Calculated properties

| Crystal | Space group | System | Theory | Volume [Å^3/atom] | measured |
|---|---|---|---|---|---|
| NiAs-type NiTe | No. 194 | - | PBE | 18.6 | volume = 18.15 Å³/atom (diffraction) |
| InGaPAs | No. 115 | +1.5% biaxial strain in the (001) plane | GFN1-xTB (tight binding) | 24.8 | - |
| SiC | No. 187 | - | GFN1-xTB (tight binding) | 9.8 | SiC (R3m): volume = 10.35 Å³/atom (diffraction) |
| In₂AlAs₂Sb | No. 156 | - | PBE+D3(BJ) | 28.7 | - |
| MnFePtCo₉ | No. 156 | -1% biaxial strain in the (0001) plane | PBE | 11.4 | - |
| Ca2TiSiO6 | P4/mmm | P4/mmm order with 67% unlike pairs | rigid-ion Morse (force field) | 10.5 | Ca2TiSiO6 (Fm-3m): volume = 10.17 Å³/atom (diffraction) |
| η-AuSn₄ | No. 68 | -2.25% biaxial strain in the (001) plane | PET-OMAD-S (machine-learned potential) | 24.3 | unstrained AuSn4 (Aea2): volume = 24.84 Å³/atom (diffraction) |
| HfMoCN | P-6 | at 4 GPa | PBEsol | 11.5 | - |